Simulation summary

PtSi3As2 [P1, no. 1], conduction electrons; r²SCAN+SOC (remark: The undoped crystal's own electrons and holes change the coefficient by 10 μV/K or more up to 10¹⁸ per cm³ at 600 K and up to 10¹⁹ at 900 K, and the second set's often at heavier doping and lower temperature too. Those values hang on the gap, and on giving electrons and holes the same relaxation time. r2SCAN usually makes a gap too narrow. HSE06 gives these bands a gap of 0.76 eV); Seebeck coefficient at 600 K (doping 1e+18 per cm³): -460 μV/K; Seebeck coefficient at 600 K (doping 1e+19 per cm³): -331 μV/K; Seebeck coefficient at 600 K (doping 1e+20 per cm³): -181 μV/K; Seebeck coefficient at 600 K (doping 1e+21 per cm³): -56 μV/K
MgTa2O6 [P321, no. 150], at T = 600 K; r2SCAN; lattice thermal conductivity (a): 3.2 W/(m K); lattice thermal conductivity (b): 3.2 W/(m K); lattice thermal conductivity (c): 4.6 W/(m K)
NaCrF4 [P2_1/c, no. 14]; r²SCAN+U; highest phonon frequency: 666 cm-1; highest longitudinal phonon frequency at gamma: 666 cm-1; mean phonon frequency: 296 cm-1; Debye temperature of the mean phonon frequency: 567 K; widest phonon gap: 20 cm-1; zero point energy: 55.0 meV/atom
stibnite (Sb2S3); r²SCAN+rVV10; powder d: 0.00 pm/V; largest d with pump and harmonic polarised alike: 0.00 pm/V
B1 InAs; r2SCAN (remark: without LO-TO splitting); top optical phonon: 113 cm⁻¹ [observed: InAs (F-43m): highest zone-centre phonon = 215 cm⁻¹ (polycrystal, far-infrared reflectivity)]
CuSe2 [Pa-3]; r2SCAN; plasma energy: 3.8 eV; root mean square Fermi speed: 0.43 ×10⁶ m/s; coupling weighted logarithmic mean phonon energy: 11 meV; coupling weighted root mean square phonon energy: 14 meV; lambda times mean square phonon energy: 120 meV²; phonon energy below which half of lambda lies: 11 meV [observed: CuSe2 (phase not stated): plasma energy = 5.4 eV (approximate, free-carrier part with interband transitions removed, reflectivity Drude-oscillator fit)]
Ca5Sb3F [I4/mcm, no. 140]; r²SCAN+rVV10; percent change of axes for 1 percent of volume (a): 0.34; percent change of axes for 1 percent of volume (c): 0.32
PrAgSn [P6_3mc, no. 186]; HSE06; undoped Seebeck coefficient with scattering by density of states (300 K): 34 μV/K; undoped Seebeck coefficient with scattering by density of states (600 K): 69 μV/K; undoped Seebeck coefficient with scattering by density of states (900 K): 63 μV/K
kilchoanite (Ca3Si2O7); r2SCAN; elastic constant (C44): 54.1 GPa; elastic constant (C55): 43.7 GPa; elastic constant (C66): 57.8 GPa
K4P3 [Cmcm, no. 63]; r²SCAN+SOC (remark: The undoped crystal's own electrons and holes change the coefficient by 10 μV/K or more up to 10²¹ per cm³ at 300 K, up to 10²¹ at 600 K and up to 10²¹ at 900 K, and the second set's often at heavier doping and lower temperature too. Those values, of which some even have their sign reversed, hang on the overlap, and on giving electrons and holes the same relaxation time. r2SCAN can close a real gap. HSE06 gives these bands no gap); undoped carriers of each sign (300 K): 2.1e+21 per cm³; undoped carriers of each sign (600 K): 2.1e+21 per cm³; undoped carriers of each sign (900 K): 2.1e+21 per cm³
Ba2ZnGeO [P2_1/m, no. 11], at T = 300 K; r²SCAN+rVV10; cubic forces at classical thermal displacements percent of harmonic: 23; four phonon percent of heat carrying phonons scattering: 13; tunnelling percent of conductivity: 10
BaCaMgAsP [Cmc2_1, no. 36]; r²SCAN+rVV10 and r²SCAN; elastic constant (C11): 104 GPa; elastic constant (C12): 38.6 GPa; elastic constant (C13): 26.0 GPa; elastic constant (C22): 88.4 GPa; elastic constant (C23): 30.8 GPa; elastic constant (C33): 54.0 GPa
SrMnSi2O6 [C2/c, no. 15], at T = 300 K; r²SCAN+U; lattice thermal conductivity (a): 4.0 W/(m K); lattice thermal conductivity (b): 3.3 W/(m K); lattice thermal conductivity (c): 5.7 W/(m K)
C20H12FeN8Pt [P-1], electrons; r²SCAN+SOC (remark: The undoped crystal's own electrons and holes change the coefficient by 10 μV/K or more up to 10¹⁸ per cm³ at 900 K, and the second set's often at heavier doping and lower temperature too. Those values hang on the gap, and on giving electrons and holes the same relaxation time. r2SCAN usually makes a gap too narrow. HSE06 gives these bands a gap of 2.79 eV; The electrons are so heavy that they may hop rather than move in bands, which the calculation assumes); Seebeck coefficient at 300 K (doping 1e+18 per cm³): -740 μV/K; Seebeck coefficient at 300 K (doping 1e+19 per cm³): -542 μV/K; Seebeck coefficient at 300 K (doping 1e+20 per cm³): -342 μV/K; Seebeck coefficient at 300 K (doping 1e+21 per cm³): -128 μV/K
WMoSe4 [Cmm2]; r²SCAN+rVV10; theoretical band gap: 1.08 eV [observed: Mo0.5W0.5Se2 (monolayer, P63/mmc): optical gap = 1.57 eV (monolayer, 300 K, photoluminescence)]
YbGa [Pm-3m]; r2SCAN; energy of formation: -0.61 eV per atom
AgAuCl4 [C2/c, no. 15]; r²SCAN+rVV10; energy of formation: -0.57 eV per atom
Hg2Cr2O8·H2O [C2/c, no. 15], conduction electrons; HSE06+SOC; highest power factor over relaxation time (300 K): 14 ×10¹⁰ W/(m K² s); highest power factor over relaxation time (600 K): 16 ×10¹⁰ W/(m K² s); highest power factor over relaxation time (900 K): 17 ×10¹⁰ W/(m K² s)
pyrite-type PtP2 [Pa-3]; r²SCAN+SOC; undoped Seebeck coefficient (600 K): 662 μV/K; undoped Seebeck coefficient (900 K): 516 μV/K
LiSrBi [Pnma]; r²SCAN+SOC (remark: The undoped crystal's own electrons and holes change the coefficient by 10 μV/K or more up to 10¹⁸ per cm³ at 600 K and up to 10¹⁹ at 900 K, and the second set's often at heavier doping and lower temperature too. Those values hang on the gap, and on giving electrons and holes the same relaxation time. r2SCAN usually makes a gap too narrow. HSE06 gives these bands a gap of 0.50 eV); undoped conductivity over relaxation time (c, 300 K): 0.00018 ×10¹⁸ per Ω m s; undoped conductivity over relaxation time (c, 600 K): 0.046 ×10¹⁸ per Ω m s; undoped conductivity over relaxation time (c, 900 K): 0.41 ×10¹⁸ per Ω m s
Ag2TiO3 [C2/c, no. 15]; r2SCAN; energy of formation: -1.73 eV per atom
Si3As4 [P-43m, no. 215]; r²SCAN+SOC (remark: The undoped crystal's own electrons and holes change the coefficient by 10 μV/K or more up to 10¹⁸ per cm³ at 600 K and up to 10¹⁹ at 900 K, and the second set's often at heavier doping and lower temperature too. Those values hang on the gap, and on giving electrons and holes the same relaxation time. r2SCAN usually makes a gap too narrow. HSE06 gives these bands a gap of 0.92 eV); undoped carriers of each sign (600 K): 2e+17 per cm³; undoped carriers of each sign (900 K): 3.4e+18 per cm³
DyAl3 [P63/mmc]; r2SCAN; phonon energy below which half of the resistivity at 77 K lies: 15 meV
MgSeO4 [Pnma]; r2SCAN; static permittivity: 7.7
CsCd(NO2)3 [R3, no. 146]; r2SCAN (remark: signs depend on the cell's orientation); piezoelectric strain coefficient (d11): 3.4 pC/N; piezoelectric strain coefficient (d14): -0.8 pC/N; piezoelectric strain coefficient (d15): -0.5 pC/N; piezoelectric strain coefficient (d22): 0.4 pC/N; piezoelectric strain coefficient (d31): -1.0 pC/N; piezoelectric strain coefficient (d33): 1.1 pC/N
Ca2MgWN4 [Pmn21]; r2SCAN; electronic permittivity: 4.68; ionic permittivity: 5.09; refractive index: 2.16; birefringence: 0.051; reflectance below the gap: 0.135; electronic polarisability: 16.2 Å³ per formula unit
LuSBr [Pmmn]; r²SCAN+rVV10 (remark: without LO-TO splitting); top optical phonon: 328 cm⁻¹
InTeBr [P2_1/c, no. 14], conduction electrons; r²SCAN+SOC; highest power factor over relaxation time (300 K): 7.5 ×10¹⁰ W/(m K² s); highest power factor over relaxation time (600 K): 16 ×10¹⁰ W/(m K² s); highest power factor over relaxation time (900 K): 24 ×10¹⁰ W/(m K² s)
Y3MgO [Pm-3m]; r2SCAN; mean phonon frequency (Y): 132 cm-1; mean phonon frequency (Mg): 216 cm-1; mean phonon frequency (O): 318 cm-1
HfVBr6 [P-31m, no. 162]; r²SCAN+U+rVV10; rms displacement at 298 K (Hf, c): 0.122 Å; rms displacement at 298 K (Hf, perpendicular to c): 0.136 Å; rms displacement at 298 K (V, c): 0.126 Å; rms displacement at 298 K (V, perpendicular to c): 0.140 Å; rms displacement at 298 K (Br, c): 0.149 Å; rms displacement at 298 K (Br, perpendicular to c): 0.159 Å
Ag2Mo3Te3O16 [C2, no. 5], valence-band holes; r²SCAN+SOC (remark: The holes are so heavy that they may hop rather than move in bands, which the calculation assumes); highest power factor over relaxation time (300 K): 2.9 ×10¹⁰ W/(m K² s); highest power factor over relaxation time (600 K): 2.7 ×10¹⁰ W/(m K² s); highest power factor over relaxation time (900 K): 2.4 ×10¹⁰ W/(m K² s)
Sc2CoAl4Ge2 [I4/mmm, no. 139]; r2SCAN; phonon energy below which half of the resistivity at 77 K lies: 20 meV